Nb<sub>2</sub>VCu (Ama2)
functional: r²SCAN
cell volume per atom: 15 Å^3/atom

Y3OsZn2 (P4/mmm)
functional: r²SCAN
cell volume per atom: 22 Å^3/atom

AsRhF<sub>6</sub> (R-3)
functional: WC
cell volume per atom: 14 Å^3/atom

BaCa<sub>2</sub>O<sub>3</sub> (Immm)
functional: MACE-MPA-0 (machine-learned potential)
cell volume per atom: 17 Å^3/atom

Pb2CaSbBr2Cl (P4/mmm)
functional: LAK
cell volume per atom: 36 Å^3/atom

Mg<sub>5</sub>CdIr<sub>4</sub>Ag<sub>2</sub> (I4/mmm)
functional: HSE
cell volume per atom: 16 Å^3/atom

SnSTe (P-3m1)
functional: r2SCAN+rVV10
cell volume per atom: 28 Å^3/atom

RbCu<sub>3</sub>TeSe (P3m1)
functional: GGA-PBEsol
cell volume per atom: 28 Å^3/atom

ZnAu2GeS4 (I-42m)
functional: r2SCAN+SOC
cell volume per atom: 21 Å^3/atom

NbW (Fd-3m)
functional: PET-OMat-S (machine-learned potential)
cell volume per atom: 17 Å^3/atom

PdInSb (P4/nmm)
functional: MACE-MPA-0 (machine-learned potential)
cell volume per atom: 23 Å^3/atom

Al4SbP3 (P21)
functional: HSE
cell volume per atom: 21 Å^3/atom

SrPtPb3 (I4mm), at 5 GPa
functional: HSE
cell volume per atom: 27 Å^3/atom

NiAs-type MgTe
functional: LDA
cell volume per atom: 26 Å^3/atom
observed: MgTe (P63mc): volume 32.42 Å³/atom (diffraction)

AcHgO<sub>6</sub>I (P312), +3% biaxial strain in the (10-10) plane
functional: r2SCAN+rVV10
cell volume per atom: 16 Å^3/atom

9R Cu
functional: EAM (force field)
cell volume per atom: 12 Å^3/atom
observed: Cu (Fm-3m): volume 11.79 Å³/atom (293 K, diffraction)

Mg<sub>3</sub>Cd<sub>3</sub>Se<sub>5</sub>Te (P3m1), -2.4% uniaxial strain along [0001]
functional: MACE-MPA-0 (machine-learned potential)
cell volume per atom: 29 Å^3/atom

Fe<sub>2</sub>CoSi (I-4m2)
functional: SOGGA11
cell volume per atom: 11 Å^3/atom

Mn<sub>3</sub>CdTe<sub>4</sub> (P-43m)
functional: PET-OMat-S (machine-learned potential)
remark: not the ground state
cell volume per atom: 33 Å^3/atom

InGa<sub>2</sub>Al<sub>2</sub>N<sub>5</sub> (R3m)
functional: GGA-PBEsol
cell volume per atom: 12 Å^3/atom

Ba<sub>2</sub>SeH<sub>2</sub> (I4/mmm)
functional: GGA-PBEsol
cell volume per atom: 23 Å^3/atom

black P, -2.25% uniaxial strain along [100]
functional: r2SCAN+D3(BJ)
cell volume per atom: 19 Å^3/atom
observed: unstrained P (Cmce): volume 19.03 Å³/atom (293 K, diffraction)

FeNi<sub>4</sub> (I4/m)
functional: SevenNet-0 (machine-learned potential)
cell volume per atom: 11 Å^3/atom

MgZnPb<sub>2</sub>Br<sub>8</sub> (C2/m), -4.5% uniaxial strain along [010]
functional: r2SCAN+D3(BJ)
cell volume per atom: 30 Å^3/atom

Au2CuAl3 (P-3m1)
functional: r²SCAN
cell volume per atom: 15 Å^3/atom

CuAl2-type FeGe<sub>2</sub>
functional: r²SCAN
cell volume per atom: 14 Å^3/atom

Ni<sub>2</sub>AgCuIn<sub>2</sub> (P3m1), -2% biaxial strain in the (11-20) plane
functional: r²SCAN
cell volume per atom: 15 Å^3/atom

Na<sub>2</sub>FeBr<sub>4</sub> (Cmmm)
functional: r²SCAN
cell volume per atom: 28 Å^3/atom

Ag2CdSiSTe3 (Cm)
functional: B3LYP
cell volume per atom: 31 Å^3/atom

CdY<sub>2</sub>ScN (P4/mmm)
functional: AM05
cell volume per atom: 20 Å^3/atom

ScIrFeGa (F-43m)
functional: r²SCAN
cell volume per atom: 15 Å^3/atom

Hf<sub>2</sub>W<sub>3</sub> (R-3m)
functional: HSE
cell volume per atom: 18 Å^3/atom